{"formula": "PdTiGe", "sg": "P4/nmm", "xc": "SevenNet-l3i5 (machine-learned potential)", "remark": "doubtful: the cell is unstable against strain in DFT", "second-order elastic constant C11 [GPa]": 107.2, "second-order elastic constant C12 [GPa]": 71.68, "second-order elastic constant C13 [GPa]": 115.4, "second-order elastic constant C33 [GPa]": 241.1, "second-order elastic constant C44 [GPa]": -3.78}
{"formula": "Zr2TiTaSi8", "sg": "P2", "xc": "LDA (VWN)", "mean density of states in a window of roughly ±0.4 eV centred on E_F [states/eV per atom]": 0.260}
{"formula": "La2GaYO6", "sg": "R-3", "xc": "MACE-MPA-0 (machine-learned potential)", "second-order elastic constant C44 [GPa]": 32.60}
{"formula": "Mn2VSbSe5", "case": "free-standing 2D crystal", "xc": "MS2", "remark": "doubtful", "electron work function [eV]": 5.50}
{"formula": "InB7N8", "sg": "Cmm2", "case": "external pressure of 8 GPa", "xc": "rev-vdW-DF2", "distance from In to its farthest first-shell neighbor [Å]": 1.884, "(V − V_0)/V_0 [%]": -12.30}
{"formula": "selenium (Se)", "sg": "C2/m", "xc": "PBE+D3(BJ)", "mean atomic volume [Å^3/atom]": 22.0, "measured": "Se (P21/c): volume = 29.81 Å³/atom (299 K, diffraction)"}
{"formula": "In8P3As5", "sg": "Pm", "case": "Pm-ordered, unlike-pair fraction 46%", "xc": "PBEsol", "mean atomic volume [Å^3/atom]": 27.0}
{"formula": "Hf2CN", "sg": "C2/m", "case": "uniaxial ε_[100] = -3%, ε_⊥ = 0", "xc": "PBEsol", "average nearest-neighbour interatomic distance [Å]": 2.228, "distance from carbon to the closest atom in its first coordination shell [Å]": 2.207, "distance from C to its farthest first-shell neighbor [Å]": 2.286}
{"formula": "Sr2ZrSnO6", "sg": "I4/m", "xc": "MACE-MPA-0 (machine-learned potential)", "min. optical phonon freq. at Γ (imag. as negative) [1/cm]": -80.52}
{"formula": "KLaNBr", "sg": "R3m", "case": "-0.8% biaxial strain parallel to (11-20)", "xc": "PET-OMat-S+D3(BJ) (machine-learned potential)", "strain-induced change in total energy [meV/atom]": 0.751, "average in-plane stress (σ_xx + σ_yy)/2 (tensile > 0) [GPa]": -0.609}
{"formula": "WReS3Se", "sg": "P3m1", "xc": "PBE+D3(BJ)", "mean atomic volume [Å^3/atom]": 17.8}
{"formula": "GeSi2", "sg": "P-3m1", "case": "+1% biaxial strain parallel to (0001)", "xc": "GFN1-xTB (tight binding)", "remark": "without LO-TO splitting", "top zone-centre optical mode [1/cm]": 419}
{"formula": "Sc2InAlO6", "sg": "R3", "case": "R3-ordered, unlike-pair fraction 100%", "xc": "SevenNet-l3i5 (machine-learned potential)", "energy difference ΔE with respect to the R3 arrangement having 46% dissimilar-atom pairs [meV/atom]": 1.254}
{"formula": "coccinite (mercuric iodide)", "xc": "MACE-MPA-0+D3(BJ) (machine-learned potential)", "bulk modulus [GPa]": 9, "measured": "bulk modulus = 15.08 GPa (tetragonal, 293 K, adiabatic, Hill average of single-crystal elastic constants, ultrasonic pulse)"}
{"formula": "fluorite-type cobalt disilicide", "case": "-2% biaxial strain parallel to (001)", "xc": "SevenNet-0 (machine-learned potential)", "remark": "without LO-TO splitting", "top zone-centre optical mode [1/cm]": 331}
{"formula": "SrPbTi2O6", "sg": "P4/mmm", "case": "+2.25% biaxial strain in the (001) plane", "xc": "HSE06", "calculated lowest direct bandgap [eV]": 3.361}
{"formula": "As4SeS", "sg": "P-3m1", "xc": "vdW-DF", "calculated VBM–CBM gap [eV]": 0.00}
{"formula": "B6N3AsP2", "sg": "Cm", "xc": "PBEsol", "mean atomic volume [Å^3/atom]": 8.8}
{"formula": "Sc4CuAgAl2", "sg": "P4/mmm", "case": "-1% biaxial strain parallel to (001)", "xc": "LDA", "strain perpendicular to the (001) plane [%]": 1.404}
{"formula": "YGa3O6", "sg": "R3", "xc": "PBE", "unit-cell parameter a [Å]": 5.249, "cell parameter along the c axis [Å]": 13.93, "density [g/cm3]": 5.907, "average nearest-neighbour interatomic distance [Å]": 1.984, "distance from yttrium to the closest atom in its first coordination shell [Å]": 2.186, "distance from Y to its farthest first-shell neighbor [Å]": 2.392}
{"formula": "NaBiS2", "sg": "P4/mmm", "xc": "MACE-MPA-0 (machine-learned potential)", "mean atomic volume [Å^3/atom]": 23.4}
{"formula": "LiAg7", "sg": "Fm-3m", "case": "under +1.5% shear between [001] and [110]", "xc": "LDA", "remark": "doubtful: the k-mesh, or the interpolation on it, may be too coarse", "mean density of states in a window of roughly ±0.2 eV centred on E_F [states/eV per atom]": 0.289}
{"formula": "TaSbO5", "sg": "Pm", "case": "-3% biaxial strain parallel to (001)", "xc": "PBEsol", "min. optical phonon freq. at Γ (imag. as negative) [1/cm]": 87.91, "⟨ε_∞⟩": 4.542, "mean long-wavelength refractive index": 2.131}
{"formula": "ScGaAl2N4", "sg": "P4/mmm", "xc": "r2SCAN", "hole effective mass m_h* harmonically averaged over directions [m₀]": 0.361, "Voigt–Reuss–Hill shear modulus [GPa]": 181.1, "Hill Young's modulus E_H [GPa]": 434.2, "second-order elastic constant C11 [GPa]": 503.5, "second-order elastic constant C12 [GPa]": 31.67}
{"formula": "gallium oxide (Ga2O3)", "sg": "P-3m1", "xc": "PBE", "remark": "doubtful: it relaxed to a cell whose proportions differ from the given one's by over 8%", "mean atomic volume [Å^3/atom]": 11.8, "measured": "Ga2O3 (C2/m): volume = 10.44 Å³/atom (273 K, diffraction)"}
{"formula": "KAgN2O4", "sg": "Cm", "xc": "PBE+D3(BJ)", "mean atomic volume [Å^3/atom]": 16.4}
{"formula": "MnPtNi6", "sg": "P4/mmm", "xc": "SevenNet-l3i5 (machine-learned potential)", "bulk modulus [GPa]": 190}
{"formula": "AuInSe2", "sg": "I4/mcm", "xc": "CHGNet 0.3.0 (machine-learned potential)", "mean atomic volume [Å^3/atom]": 24.1}
{"formula": "ScGe2SbTe5", "sg": "P3m1", "xc": "rev-vdW-DF2", "unit-cell parameter a [Å]": 4.215, "cell parameter along the c axis [Å]": 17.05, "density [g/cm3]": 6.014, "average nearest-neighbour interatomic distance [Å]": 2.929, "distance from antimony to the closest atom in its first coordination shell [Å]": 2.973, "distance from Sb to its farthest first-shell neighbor [Å]": 3.270}
{"formula": "SnGeSi2O8", "sg": "Pm", "case": "+1% biaxial strain parallel to (001)", "xc": "MACE-MPA-0 (machine-learned potential)", "mean atomic volume [Å^3/atom]": 9.6}
{"formula": "NaZnHCl2", "sg": "Pmmm", "case": "at 5 GPa", "xc": "PBEsol", "calculated lowest direct bandgap [eV]": 3.386}
{"formula": "In2GaAlSb4", "sg": "Cm", "case": "+1.5% biaxial strain parallel to (001)", "xc": "LDA", "strain-induced change in total energy [meV/atom]": 3.678, "average in-plane stress (σ_xx + σ_yy)/2 (tensile > 0) [GPa]": 1.244}